Computed values

| Crystal | Space group | System | Method | Remark | Atomic volume [Å³/atom] | experiment |
|---|---|---|---|---|---|---|
| Ag3AsSe3 | R3c | -1.5% biaxial strain in the (0001) plane | DFT (PBEsol) | - | 22.2 | unstrained Ag3AsSe3 (R3c): volume = 23.06 Å³/atom (diffraction) |
| La2YMn4Sn4 | Immm | at 4 GPa | SevenNet-0 (machine-learned potential) | not the ground state | 21.9 | - |
| lanthanum nickel oxide (La$_4$NiO$_8$) | Cmmm, no. 65 | -0.5% uniaxial strain along [001] | PET-OMat-S (machine-learned potential) | - | 13.9 | - |
| CoCu$_{15}$ intermetallic | P-6m2, no. 187 | - | SevenNet-0 (machine-learned potential) | - | 11.8 | - |
| cobalt platinum selenide (CoPtSe$_4$) | C2/m, no. 12 | - | rVV10 | - | 20.2 | - |
| KAg$_3$CdC$_6$N$_6$ | P312, no. 149 | +1% biaxial strain in the (0001) plane | MS1 | - | 21.2 | - |
| CuAlOSe | P4/nmm | - | rev-vdW-DF2 | - | 13.8 | - |
| orthorhombic barium disilicide | Pnma, no. 62 | at 8 GPa | DFT (PBEsol) | - | 23.6 | BaSi2 (Pnma) at ambient pressure: volume = 29.03 Å³/atom (diffraction) |
| RuCu3Al4 | P4/mmm | - | TM | - | 12.9 | - |
| Co$_4$PtNi intermetallic | P-6m2, no. 187 | - | MS-B86bl | - | 11.6 | - |
| Cd$_3$SnSeTe$_3$ | R3m, no. 160 | - | DFT-LDA | - | 25.8 | - |
| Co$_5$Cu$_3$ intermetallic | R-3m, no. 166 | - | PET-OMat-S (machine-learned potential) | - | 11.2 | - |
| Ta2Ni3 | P4/nmm | -0.5% biaxial strain in the (001) plane | DFT (PBEsol) | - | 13.2 | - |
| Hg2Cd4S3Se3 | P3m1 | - | MACE-MPA-0+D3(BJ) (machine-learned potential) | - | 27.3 | - |
| yttrium chromium platinum silicide (Y$_2$CrPt$_3$Si$_4$) | P-4m2, no. 115 | - | r²SCAN+rVV10 | - | 16.9 | - |
| lanthanum tin bromide (La$_2$SnBr$_2$) | R-3m, no. 166 | -1% biaxial strain in the (0001) plane | HSE06+D3 | - | 35.9 | - |